{"compound": "BaSrTi2O6", "space_group": "Fm-3m", "method": "rev-vdW-DF2", "enthalpy of formation [eV atom⁻¹]": -3.35}
{"compound": "CsCl-type LuPd", "space_group": "Pm-3m", "method": "MACE-MPA-0 (a learned potential that was trained on PBE), at its own relaxed structure and not DFT's", "enthalpy of formation [eV atom⁻¹]": -0.97}
{"compound": "rock salt zirconium carbide", "space_group": "Fm-3m", "method": "BEEF-vdW", "enthalpy of formation [eV atom⁻¹]": -0.85, "lab value": "formation enthalpy = -45 kcal/mol (298 K)"}
{"compound": "CuB2O4 (copper metaborate)", "space_group": "I-42d", "method": "DFT-PBE", "enthalpy of formation [eV atom⁻¹]": -1.88}
{"compound": "hexagonal FeGe", "space_group": "P6/mmm", "method": "BLYP", "enthalpy of formation [eV atom⁻¹]": 0.01}
{"compound": "K3NaSn3Se8", "space_group": "P4/nbm", "method": "RPBE", "enthalpy of formation [eV atom⁻¹]": -0.76}
{"compound": "CdI2-type magnesium iodide", "space_group": "P-3m1", "method": "r2SCAN+D4", "enthalpy of formation [eV atom⁻¹]": -1.24, "lab value": "formation enthalpy = -364.1 kJ/mol (quoted from a thermochemical compilation)"}
{"compound": "Gd3Ga5O12 (gadolinium gallium garnet)", "space_group": "Ia-3d", "method": "DFT-PBE", "enthalpy of formation [eV atom⁻¹]": -2.48}
{"compound": "rock salt calcium selenide", "space_group": "Fm-3m", "method": "BEEF-vdW, with its ensemble's spread", "enthalpy of formation [eV atom⁻¹]": -2.08, "lab value": "formation enthalpy = -88 kcal/mol (298 K)"}
{"compound": "calcite-type gallium borate", "space_group": "R-3c", "method": "HSEsol", "enthalpy of formation [eV atom⁻¹]": -2.32}
{"compound": "n = 2 Ruddlesden–Popper Sr3Ti2O7", "method": "BLYP", "enthalpy of formation [eV atom⁻¹]": -3.22}
{"compound": "β-NaFeO2-type lithium thioindate", "method": "vdW-DF-cx", "enthalpy of formation [eV atom⁻¹]": -0.96}